First-principles data

Ga3Sn (Pm-3m); DFT-LDA (remark: doubtful); density of states N(E) averaged over approximately EF ± 0.2 eV: 0.354 states/eV per atom; avg. Fermi velocity vF: 13.51 10⁵ m/s
CeScSi (I4/mmm), (001) in-plane biaxial strain of -1%; HSE06 hybrid DFT; density of states N(E) averaged over approximately EF ± 0.2 eV: 0.313 states/eV per atom; spin polarization near the Fermi level: 54.18 %; maximum local spin moment: 1.238 μB [observed: unstrained CeScSi (P-1): ordered moment 1.51 μB (for Ce, 1.5 K, neutron powder diffraction)]